[r2SCAN] Y3PtGa3Si2 (P-62m): bulk elastic modulus = 95 GPa
[r2SCAN] PdPtCuAl (#47): bulk elastic modulus = 197 GPa
[r2SCAN] TbNiSn (#62): bulk elastic modulus = 97 GPa
[r2SCAN] RhPSe (#29): bulk elastic modulus = 155 GPa
[r2SCAN] Pd3PtAs8 (#148): bulk elastic modulus = 129 GPa
[r2SCAN+rVV10] 3R-niobium disulphide: bulk elastic modulus = 51 GPa; vs lab value: bulk modulus = 57 GPa (3-layer polytype, powder X-ray diffraction in a diamond anvil cell to 14 GPa)
[r2SCAN] NdNiGa4 (#63): bulk elastic modulus = 91 GPa
[r2SCAN] Cd2SnGeP4 (#82): bulk elastic modulus = 69 GPa
[r2SCAN] Ni5Si (#189): bulk elastic modulus = 233 GPa
[r2SCAN] CaRh6SiP3 (P-6m2): bulk elastic modulus = 212 GPa
[r2SCAN+U] Ba2MnIrO6 (#225): bulk elastic modulus = 132 GPa
[r2SCAN+rVV10] Cs3Ag2I7 (#139): bulk elastic modulus = 20 GPa